Computed values

Calculations on TiCrCl6 [R3] with LDA yield a total magnetic moment per atom of 0.50 μB per atom. With PBEsol, we obtain for rock-salt HfC [Fm-3m] a length of lattice vector a of 4.605 Å. As measured, it has a = 4.64 Å. Calculations on the (010) surface of MgCdZn4O6 [Cm] (15.1 Å film) with vdW-DF-cx yield an electron affinity of 5.12 eV. Calculations on KLaMoO4 [P4/nmm] with PBEsol yield an electronic density of states near the Fermi level (within about 0.4 eV) of 0.462 states/eV per atom, a degree of spin polarisation around E_F of 39.71 % and a maximum site-projected spin moment of 0.456 μB. Calculations on SnGeSi14 [P-4m2] with PBE0@PBE yield a calculated widest DOS gap near the Fermi level E_F of 1.432 eV and a calculated HOMO-LUMO gap of 1.432 eV. Calculations on the (110) surface of cubic Li2S (4.0 Å thin film) with PET-MAD-S 1.6 (machine-learned potential) yield a surface formation energy of 0.55 J/m^2. Calculations on the (10-10) surface of InGaAlAs3 [P63mc] (3.5 Å film) with r2SCAN yield a surface formation energy of 0.49 J/m^2. Calculations on KSbO3 [R-3] with r2SCAN yield a heat of formation of -1.84 eV/atom. With PBEsol, we obtain for the (11-20) surface of Hg [P6_3/mmc] (11.4 Å thin film) a vacuum work function of 4.59 eV. As measured, Hg (solid, R-3m) has a work function of 4.43 eV (polycrystal, 173 K). Calculations on a neutral Cl vacancy in ReNCl4 [I4] (24-atom cell) with PBE yield a calculated widest DOS gap near the Fermi level E_F of 1.153 eV and a calculated HOMO-LUMO gap of 0.000 eV. With PBEsol+D3(BJ), we obtain for a two-dimensional structure of Hf2S3Se [Cm] (1L) an electron affinity of 5.22 eV. With PBEsol, we obtain for a (110) film of LiI (about 11 Å thick) an electron affinity of 2.23 eV. With PBEsol, we obtain for YMnAl [P4/nmm] a length of lattice vector a of 4.187 Å, a c-axis length of 6.751 Å, a density of 4.794 g/cm3, a mean nearest-neighbour (NN) spacing of 2.667 Å and a smallest interatomic separation of 2.502 Å. With HSE06@PBE, we obtain for a neutral indium-on-aluminum antisite (site 2 of 3) in InGa2Al3N6 [P3m1] (36-atom supercell) a calculated widest DOS gap near the Fermi level E_F of 2.138 eV and a calculated HOMO-LUMO gap of 2.138 eV. With r2SCAN, we obtain for the (11-20) surface of Zr2AlC MAX phase [P63/mmc] (8.2 Å film) a surface formation energy of 2.04 J/m^2. Calculations on the neutral phosphorus vacancy (next to 3 Be and 1 Ge) in BeGeAsP [Pm] (32-atom simulation cell, with respect to the elemental phases) with rSCAN (remark: doubtful: it includes the strain energy of another functional's geometry) yield an energy of formation of 2.05 eV. With SevenNet-0 (machine-learned potential), we obtain for BaSrZrTiO6 [F-43m] a highest zone-center phonon frequency of the computed cell of 785.7 cm-1. With PBE+rVV10L, we obtain for the (010) surface of orthorhombic NiGe [Pnma] (5.2 Å film) a vacuum work function of 4.54 eV. Calculations on beta-AlNi with r2SCAN yield a length of lattice vector a of 2.861 Å. Measurements on it find a = 2.875 Å (polycrystal, X-ray diffraction). Calculations on the (100) surface of CoNiSi2 [P2_1] (4.4 Å thin film) with PBEsol yield a surface formation energy of 1.61 J/m^2. Calculations on the (11-20) surface of BiP [R3m] (10.2 Å thin film) with PBE+D3(BJ) yield an E_vac − E_VBM of 4.32 eV. Calculations on the (001) surface of NaZnF3 [Pnma] (10.8 Å thin film) with PBE yield a calculated minimum vertical band gap of 3.794 eV. With HSE06@PBE, we obtain for the (001) surface of Ag2CO3 [P21/m] (14.8 Å film) an E_vac − E_VBM of 7.31 eV. With PET-OMat-S (machine-learned potential), we obtain for AgAl [P-3m1] an average volume per atom of 17.1 A^3/atom. As measured, AgAl (R-3m) has a volume of 17.18 Å³/atom (diffraction).